| crystal | symmetry | system | theory | remark | volume [Å³ per atom] | expt. |
|---|---|---|---|---|---|---|
| InNbO4 | Cmc21 | - | DFT (PBE) | - | 13.5 | InNbO4 (P2/c): volume 11.96 Å³/atom (diffraction) |
| cubic dicopper oxide (Cu2O) | #224 | (111)-plane biaxial strain: +3% | DFT (PBE) | - | 13.3 | unstrained Cu2O (Pn-3m): volume 12.96 Å³/atom (diffraction) |
| tetragonal CSn9 | #82 | - | SevenNet-l3i5 (machine-learned potential) | - | 31.2 | - |
| tetragonal WSeO6 | #123 | - | DFT (PBE) | - | 13.5 | - |
| LaIr2 | Fd-3m | - | DFT (PBE) | - | 19.3 | volume 18.92 Å³/atom (diffraction) |
| NaAs | P4/mmm | - | PET-MAD-S 1.6 (machine-learned potential) | - | 20.0 | - |
| tetragonal AlCu | #123 | [110] axis strained uniaxially by -0.75% | r2SCAN meta-GGA | doubtful: it relaxed to a cell whose proportions differ from the given one's by over 8% | 13.0 | unstrained AlCu (C2/m): volume 14.03 Å³/atom (diffraction) |
| tetragonal indium(II) telluride | #140 | [110] axis strained uniaxially by -0.75% | PET-OMAD-S (machine-learned potential) | - | 30.4 | unstrained InTe (Fm-3m): volume 29.22 Å³/atom (diffraction) |
| orthorhombic PbBeSSe | #25 | - | PET-OMat-S (machine-learned potential) | - | 24.8 | - |
| cubic PbZrO3 | Pm-3m | started as Pm-3m | DFT (PBE) | - | 14.6 | PbZrO3 (Pbam): volume 14.25 Å³/atom (300 K, diffraction) |
| rhombohedral Sn3Ge6Si | #160 | (0001)-plane biaxial strain: -0.5% | DFT (PBEsol) | - | 25.8 | - |
| cubic KBaHfBiO6 | #216 | at 12 GPa | DFT (PBE) | - | 13.9 | - |